Simulation summary

MnFe2Co (space group I4/mmm) by MEAM (force field) (remark: without LO-TO splitting) => highest zone-center phonon frequency 256 cm⁻¹
Li6AsBi (space group P-6m2) by BEEF-vdW (remark: without LO-TO splitting) => highest zone-center phonon frequency 425 cm⁻¹
Fe2AsO (space group Imma) by CHGNet 0.3.0 (machine-learned potential) (remark: without LO-TO splitting) => highest zone-center phonon frequency 678 cm⁻¹
AgNaZn3O4 (space group Cm) by MACE-MPA-0 (machine-learned potential) (remark: without LO-TO splitting) => highest zone-center phonon frequency 528 cm⁻¹
TaMg2Se3 (space group P-3m1) by SevenNet-0 (machine-learned potential) (remark: without LO-TO splitting) => highest zone-center phonon frequency 300 cm⁻¹
C7H9N (space group C2/c) by HSE06+D3 (remark: without LO-TO splitting) => highest zone-center phonon frequency 3168 cm⁻¹
rorisite (CaFCl) (space group P4/nmm), -1.2% biaxial strain in the (001) plane by HSE06 hybrid DFT (remark: without LO-TO splitting) => highest zone-center phonon frequency 348 cm⁻¹
LiHfIrSn (space group F-43m) by BLYP (remark: without LO-TO splitting) => highest zone-center phonon frequency 366 cm⁻¹
PaRbF6 (space group Cmme) by PET-MAD-S 1.6+D3(BJ) (machine-learned potential) (remark: without LO-TO splitting) => highest zone-center phonon frequency 562 cm⁻¹
C10H6N4O4 (space group Fmmm), P = 0.5 GPa by rVV10 (remark: without LO-TO splitting) => highest zone-center phonon frequency 3132 cm⁻¹
Y6Mg2N (space group Fm-3m) by r2SCAN meta-GGA (remark: without LO-TO splitting) => highest zone-center phonon frequency 326 cm⁻¹
PbCo2Nb (space group Fm-3m) by MACE-MPA-0 (machine-learned potential) (remark: without LO-TO splitting) => highest zone-center phonon frequency 161 cm⁻¹
ZrTi2C (space group P63/mmc) by r2SCAN meta-GGA (remark: without LO-TO splitting) => highest zone-center phonon frequency 615 cm⁻¹
Pu2SOF2 (space group P-4m2) by SevenNet-l3i5 (machine-learned potential) (remark: without LO-TO splitting) => highest zone-center phonon frequency 360 cm⁻¹
PtLi2Br6 (space group Fm-3m) by SevenNet-0+D3(BJ) (machine-learned potential) (remark: without LO-TO splitting) => highest zone-center phonon frequency 233 cm⁻¹
Y3RuTl3Ge2 (space group P-62m) by DFT (PBEsol) (remark: without LO-TO splitting) => highest zone-center phonon frequency 196 cm⁻¹
Ga2SeS (space group P-6m2) by DFT-LDA (remark: without LO-TO splitting) => highest zone-center phonon frequency 351 cm⁻¹ [observed: GaSe0.5S0.5 (alloy, layered hexagonal, P63/mmc): highest zone-centre phonon 340 cm⁻¹ (Raman spectroscopy)]
NiPtFe2N (space group P4/mmm) by r2SCAN meta-GGA (remark: without LO-TO splitting) => highest zone-center phonon frequency 628 cm⁻¹
LiZrIrSn (space group F-43m) by DFT-LDA (remark: without LO-TO splitting) => highest zone-center phonon frequency 389 cm⁻¹
V15Nb (space group Cmmm) by PET-OMat-S (machine-learned potential) (remark: without LO-TO splitting) => highest zone-center phonon frequency 260 cm⁻¹
MgSc2S4 (space group Fd-3m), +3% uniaxial strain along [001], other dimensions held by DFT (PBEsol) (remark: without LO-TO splitting) => highest zone-center phonon frequency 346 cm⁻¹
Ga2Zn4La (space group Cmmm) by PET-OMat-S (machine-learned potential) (remark: without LO-TO splitting) => highest zone-center phonon frequency 211 cm⁻¹
Ge6Se5Te (space group C2/m) by MACE-MPA-0 (machine-learned potential) (remark: without LO-TO splitting) => highest zone-center phonon frequency 183 cm⁻¹
NiW3Ti2 (space group C2) by EAM (force field) (remark: doubtful; without LO-TO splitting) => highest zone-center phonon frequency 309 cm⁻¹
ZnCu2Ni2 (space group R-3m) by PET-OMat-S (machine-learned potential) (remark: without LO-TO splitting) => highest zone-center phonon frequency 276 cm⁻¹
Zn6HgS7 (space group R3m) by Stillinger-Weber (force field) (remark: without LO-TO splitting) => highest zone-center phonon frequency 467 cm⁻¹
Hg2CdTe3 (space group F222) by Stillinger-Weber (force field) (remark: doubtful: it relaxed to a cell whose proportions differ from the given one's by over 8%; without LO-TO splitting) => highest zone-center phonon frequency 132 cm⁻¹
RbBaP (space group F-43m) by DFT-LDA (remark: without LO-TO splitting) => highest zone-center phonon frequency 178 cm⁻¹
COS (space group R3m) by rev-vdW-DF2 (remark: without LO-TO splitting) => highest zone-center phonon frequency 1999 cm⁻¹ [observed: COS (R3m): highest zone-centre phonon 2004 cm⁻¹ (film, 65 K, infrared transmission at normal incidence)]
TaU2 (space group P6/mmm) by DFT (PBEsol) (remark: without LO-TO splitting) => highest zone-center phonon frequency 153 cm⁻¹
Al5InAg (space group P4/mmm) by PET-MAD-S 1.6 (machine-learned potential) (remark: without LO-TO splitting) => highest zone-center phonon frequency 296 cm⁻¹
Co5Ni7 (space group C2/m) by MEAM (force field) (remark: without LO-TO splitting) => highest zone-center phonon frequency 316 cm⁻¹